Task: estimate the r²SCAN result for intermetallic TiRh4In3 in Im-3m, cubic.
Answer: cell volume per atom 16.0 Å³ per atom

Q: What does r²SCAN give for intermetallic YRuIn2 in Cmcm, orthorhombic?
A: The cell volume per atom is 21.8 Å³ per atom.

Q: What does r²SCAN give for BiMn2O5 in Pbam?
A: The cell volume per atom is 11.6 Å³ per atom.
As measured, it has a volume of 11.59 Å³/atom (diffraction).

Task: estimate the r²SCAN+rVV10 result for intermetallic KAu2Zn2 in I4/mmm, tetragonal.
Answer: cell volume per atom 21.4 Å³ per atom

Task: estimate the r²SCAN result for intermetallic SmNiZn2 in Cmcm, orthorhombic.
Answer: cell volume per atom 17.2 Å³ per atom

Task: estimate the r²SCAN result for intermetallic Li2AgIn2 in R-3m, rhombohedral.
Answer: cell volume per atom 18.7 Å³ per atom

Task: estimate the r²SCAN result for Hg15Cd16RuO16Se16 in P1, triclinic.
Answer: cell volume per atom 21.4 Å³ per atom

Task: estimate the PBEsol result for the scandium selenide Sc5Se8 in C2/m, monoclinic.
Answer: cell volume per atom 23.9 Å³ per atom